When cubic perovskite KTaO$_3$ is calculated with DFT-PBEsol, the heat of formation is -2.74 eV per atom. When it is measured, the formation enthalpy is -1408 kJ/mol (perovskite, powder, calorimetry). We ran LAK on LiI (Fm-3m) and found that its lattice parameter a is 6.106 angstrom. As measured, LiI (Fm-3m) has a = 6.01 Å (rock salt). When URu2Si2 (I4/mmm) is calculated with HSEsol, the lattice parameter a is 4.128 angstrom and the lattice parameter c is 9.450 angstrom. Experiment gives URu2Si2 (I4/mmm) a = 4.12, c = 9.5 Å (tetragonal). When Cs$_2$NaBiCl$_6$ (Fm$\bar{3}$m, #225) is calculated with AM05, the cell volume per atom is 33.1 Å3/atom. Experiment gives it a volume of 31.87 Å³/atom (298 K, diffraction). When CoPt3 (Pm-3m) is calculated with DFT (LDA), the polycrystalline shear modulus G is 117 GPa, the Young's modulus (isotropic average) is 308 GPa, the Poisson coefficient ν in the isotropic approximation is 0.322, the C11 is 404 GPa, the C12 is 231 GPa and the C13 is 231 GPa. When it is measured, the C11 is 297 GPa (L12 ordered (Cu3Au type), single crystal, 300 K, inelastic neutron scattering). We ran PBE+D3 on Cu$_3$SbSe$_3$ (Pnma, #62) (remark: it relaxed far from the starting structure) and found that its calculated lowest direct bandgap is 0.48 eV. We ran RPBE on ZrS$_3$ (P2$_1$/m, #11) and found that its heat of formation is -1.16 eV per atom. Experiment gives ZrS3 (P21/m) a formation enthalpy of -619.8 kJ/mol (powder, assessed value from Chemical Thermodynamics of Zirconium). When diopside (CaMgSi$_2$O$_6$) is calculated with HSEsol, the cell volume per atom is 10.8 Å3/atom. When CaMgSi2O6 (C2/c) is measured, the volume is 10.98 Å³/atom (diffraction). When CdSiO3 (P21/c) is calculated with vdW-DF-cx, the lattice parameter a is 6.980 angstrom, the unit cell dimension b is 7.299 angstrom, the lattice parameter c is 15.073 angstrom and the unit cell parameter beta is 94.74 °. When CdSiO3 (P21/c) is measured, a = 6.946, b = 7.256, c = 15.07 Å (on the paper's own axes). When HfRh$_3$ (Pm$\bar{3}$m, #221) is calculated with rVV10, the longitudinal sound speed c$_l$ is 5.30 km s⁻¹, the v$_T$ is 2.94 km s⁻¹ and the θ$_D$ is 386 K. As measured, it has a Debye temperature of 400 K (Cu3Au type, calorimetric, annealed 3 h at 1700 °C, low-temperature specific heat). We ran DD-RSH-CAM with spin-orbit coupling on NaInO$_2$ (R$\bar{3}$m, #166) (on the r2SCAN structure) and found that its calculated lowest direct bandgap is 5.18 eV. Experiment gives NaInO2 (R-3m) a band gap of 3.9 eV (powder). When Cu$_4$O$_3$ (I4$_1$/amd, #141) is calculated with optB86b-vdW, the spin contribution to the Cu magnetic moment is 0.40 Bohr magnetons. In the lab, it shows an ordered moment of 0.46 μB (single crystal, for Cu, single-crystal neutron diffraction). We ran DFT (LDA) on α-SnSe and found that its lattice parameter a is 11.319 angstrom, its unit cell dimension b is 4.117 angstrom and its lattice parameter c is 4.315 angstrom. Experimentally, it has a = 11.507, b = 4.155, c = 4.447 Å (orthorhombic GeSe-type, Pnma setting, powder diffraction, on the paper's own axes). We ran RPBE on monoclinic B2S3 (P21/c) (remark: it relaxed far from the starting structure) and found that its calculated E$_{gap}$ is 2.70 eV. Experiment gives B2S3 (phase not stated) a band gap of 3.7 eV. We ran revTPSS on bixbyite In$_2$O$_3$ and found that its cell volume per atom is 13.3 Å3/atom. Experimentally, it has a volume of 12.94 Å³/atom (diffraction). When antifluorite Rb$_2$S is calculated with LAK, the lattice parameter a is 7.743 angstrom. Experiment gives it a = 7.65 Å. When B2 LuIr (Pm-3m) is calculated with DFT (LDA), the lattice parameter a is 3.281 angstrom. As measured, it has a = 3.33 Å (CsCl type). We ran DFT (r2SCAN) on ordered Mg$_{0.75}$Cd$_{0.25}$ (P6$_3$/mmc, #194) and found that its cell volume per atom is 21.4 Å3/atom. We ran r2SCAN+D3 on HT-LiCoO2 and found that its C33 is 249 GPa, its C44 is 74.0 GPa and its C66 is 149 GPa. When GdRh$_2$Si$_2$ (I4/mmm, #139) is calculated with r2SCAN0, the spin contribution to the Gd magnetic moment is 7.20 Bohr magnetons. When tetragonal BiOBr (P4/nmm) is calculated with MS2, the cell volume per atom is 22.0 Å3/atom. In experiments on it, the volume is 20.64 Å³/atom (diffraction). When Fe$_2$(SeO$_3$)$_3$ (P6$_3$/m, #176) is calculated with r2SCAN+D4, the heat of formation is -1.14 eV per atom. As measured, Fe2(SeO3)3 (phase not stated) has a formation enthalpy of -1706.2 kJ/mol (298 K). When Ga$_4$SnSe$_7$ (Pc, #7) is calculated with DFT-PBEsol, the cell volume per atom is 26.2 Å3/atom. In the lab, Ga4SnSe7 (Pc) shows a volume of 26.25 Å³/atom (293 K, diffraction). We ran PBE+D3 on α-AgGaO$_2$ and found that its bulk modulus B is 146 GPa. Experiment gives AgGaO2 (R-3m) a bulk modulus of 172 GPa (delafossite, powder, high-pressure X-ray diffraction). When La2O2Te (I4/mmm) is calculated with r2SCAN+rVV10, the heat of formation is -3.34 eV per atom. When NiTa2O6 (P42/mnm) is calculated with PBE+U (remark: in its own antiferromagnetic order), the magnetization M is 0.00 μ_B/atom. When Co$_3$Al$_2$Si$_3$O$_{12}$ (Ia$\bar{3}$d, #230) is calculated with PBE+D3 (remark: D3 may have made this false), the cell volume per atom is 9.4 Å3/atom. Measurements on it find a volume of 9.40 Å³/atom (diffraction). When CsDyZnTe3 (Cmcm) is calculated with r2SCAN, corrected for spin-orbit coupling (remark: 4f levels left out), the calculated lowest direct bandgap is 1.53 eV. Measurements on it find a band gap of 2.12 eV (approximate value). We ran optB86b-vdW on LiLuF$_4$ (I4$_1$/a, #88) and found that its polycrystalline shear modulus G is 34.2 GPa, its Young's modulus (isotropic average) is 90.8 GPa, its Poisson coefficient ν in the isotropic approximation is 0.329, its C11 is 133 GPa, its C12 is 55.4 GPa and its C13 is 64.4 GPa. When spinel CdCr$_2$Se$_4$ is calculated with hybrid DFT (HSE06), the C33 is 98.8 GPa, the C44 is 38.7 GPa and the C66 is 38.7 GPa. We ran PBE0 on cubic Laves phase ZrCo$_2$ and found that its spin contribution to the Zr magnetic moment is 0.58 Bohr magnetons and its spin contribution to the Co magnetic moment is 2.04 Bohr magnetons. When uvarovite (Ca$_3$Cr$_2$Si$_3$O$_{12}$) is calculated with RPBE, the bulk modulus B is 131 GPa. When it is measured, the bulk modulus is 162 GPa (uvarovite, adiabatic).